Calculated properties

formula; symmetry; system; functional; remark; calculated band gap [eV]; experimental value
monoclinic Cu2ZnGa2S5; Cm; biaxially strained by +2.4% in the (010) plane, cell otherwise fixed; hybrid DFT (HSE06); -; 1.51; -
orthorhombic Lu2Al3P3S3; Pmm2; -; N12-SX; -; 2.57; -
monoclinic Mo16AgAu; C2/m; uniaxial [100] strain of +1.6%, laterally clamped; hybrid DFT (HSE06); -; 0.00; -
monoclinic TaTe2; C2/m; at a pressure of 3 GPa; rev-vdW-DF2; -; 0.00; TaTe2 (C2/m) at ambient pressure: band gap 0 eV (metallic, no gap)
K2CuCoH6; P-3m1; -; N12-SX; -; 2.62; -
CdHg2SSe2; Imm2; -; PBE0; -; 1.01; -
tetragonal Sr2Ni3ZnGe4; P-4m2; at the lattice parameters of Sr2Pt3ZnGe4; DFT (PBEsol); -; 0.00; -
orthorhombic BiNbO4; Cmc21; uniaxial [100] strain of -1%; hybrid DFT (HSE06); -; 3.75; unstrained BiNbO4 (phase not stated): band gap 3.5 eV
monoclinic Zr2Ir2Cu; C2/c; at the lattice parameters of Zr2Co2Cu; hybrid DFT (HSE06); -; 0.00; -
In2Ga2BSb5; R3m; -; hybrid DFT (HSE06); -; 0.00; -
orthorhombic NaAgTe; Cmme; -; DD-r2SCANH; -; 2.90; -
cubic BeTe; F-43m; uniaxial [110] strain of +2.4%, laterally clamped; DFT (LDA); -; 1.69; unstrained BeTe (F-43m): band gap 2.8 eV
hexagonal Co3Ni; P-6m2; (0001) biaxial strain, ε = +1%; WC; -; 0.00; -
triclinic C7H6FN3O4S2; P1; -; DSH; -; 6.40; -
SrZnBiF; P4/nmm; +1.5% biaxial strain in the (001) plane, other dimensions held; N12; -; 0.00; -
monoclinic Sc2Ge2O7; C2/m; at the lattice parameters of Sc2Si2O7; B3LYP; -; 6.91; -
RhNiAgIn3; Amm2; -; vdW-DF; -; 0.00; -
tetragonal GeTe3; P4/mmm; -; HSE12s; -; 0.00; -
orthorhombic Y2MnS4; Cmc21; ISPIN = 1; hybrid DFT (HSE06); -; 0.00; -
rhombohedral Pb4CdS2Se3; R-3m; -; DFT (r2SCAN); -; 0.79; -
HfTi3N2; P4mm; +2.25% uniaxial strain along [001], other dimensions held; DFT (PBEsol); -; 0.00; -
YSe2; P4/nmm; -; HSEsol; -; 0.00; -
Fr4ZnP2; R-3m; -; DFT (r2SCAN); -; 0.65; -
hexagonal TaSn3Se6Te2; P-6m2; -; HSE06+D3(BJ); -; 0.00; -
Nb4CN3; Cmmm; -; DFT (r2SCAN); -; 0.00; -
tetragonal SrPt2As; I-42d; -; BEEF-vdW; -; 0.00; -
orthorhombic InAl3P4; Amm2; (100) biaxial strain, ε = -2%; evGW0@PBEsol; -; 2.05; -
monoclinic LiAsO2; P21/m; -; rev-vdW-DF2; -; 2.46; -
LaSnO; P4/nmm; -; HSE12s; -; 0.00; -
rhombohedral Fe4CoIn2; R-3m; uniaxial [0001] strain of +1.5%; PBEsol+DMFT; -; 0.00; -
tetragonal TiMo2Al2; P4/mbm; (110) biaxial strain, ε = -3.6%; DFT (r2SCAN); -; 0.00; -
triclinic C12H10AgN12; P-1; -; mTASK; doubtful: the cells may be in different spin or electronic states, so their differences needn't come from the stated change; 0.00; -